DFT results

compound & symmetry & case & theory & cell volume per atom [Å3/atom] & expt. \\
\hline
alpha-germanium & - & - & DFT (LDA) & 22.3 & volume 22.64 Å³/atom (298 K, diffraction) \\
Zr2S2SeTe & #156 & - & r2SCAN+rVV10 & 25.5 & - \\
hexagonal tungsten monocarbide & - & +3% biaxial strain in the (11-20) plane & AM05 & 10.7 & unstrained WC (P-6m2): volume 10.38 Å³/atom (diffraction) \\
ZnHg2Cd2Se5 & #44 & - & DFT-r2SCAN & 27.8 & - \\
AlGa2PAs2 & #119 & -0.8% biaxial strain in the (001) plane & DFT-r2SCAN & 21.7 & - \\
AlHf4N4 & I4/m & - & DFT-PBEsol & 12.1 & - \\
Ti3ZrC2 & #6 & - & HSEsol & 13.8 & - \\
Zr2AgZn6 & P6/mmm & - & DFT-PBEsol & 16.0 & - \\